We ran r2SCAN meta-GGA on CaBaLiKH$_{6}$ (F-43m) and found that its computed least direct gap is 3.28 eV.
When In31Sn8SbS32 (R3) is calculated with HSEsol, the computed least direct gap is 1.53 eV, the computed band gap with spin-orbit coupling is 1.32 eV, the density is 4.93 g/cm³ and the energy above competing phases is 23 meV/atom.
We ran HSE06 hybrid DFT on BaSiN2 (Cmce) and found that its computed least direct gap is 4.28 eV. Measurements on BaSiN2 (Cmce) find a band gap of 4.1 eV (powder, diffuse reflectance).
We ran r2SCAN meta-GGA on ThAl$_{2}$SrO$_{6}$ (I-42m) and found that its computed least direct gap is 4.68 eV.
We ran HSE06 hybrid DFT on KCsSi$_{2}$ (C2/c) and found that its computed least direct gap is 2.01 eV and its computed band gap with spin-orbit coupling is 1.80 eV.
When zinc blende aluminum arsenide (F-43m) is calculated with HSE06 hybrid DFT, the computed least direct gap is 2.93 eV. Experimentally, it has a smallest direct gap of 3.02 eV (298 K, at zone centre).
We ran HSE06 hybrid DFT on shandite-type SnInCo$_{3}$S$_{2}$ and found that its computed least direct gap is 0.83 eV and its computed band gap with spin-orbit coupling is 0.62 eV.
We ran HSE06 hybrid DFT on Hf$_{2}$ThO$_{6}$ (P-31m) and found that its computed least direct gap is 6.20 eV and its computed band gap with spin-orbit coupling is 6.16 eV.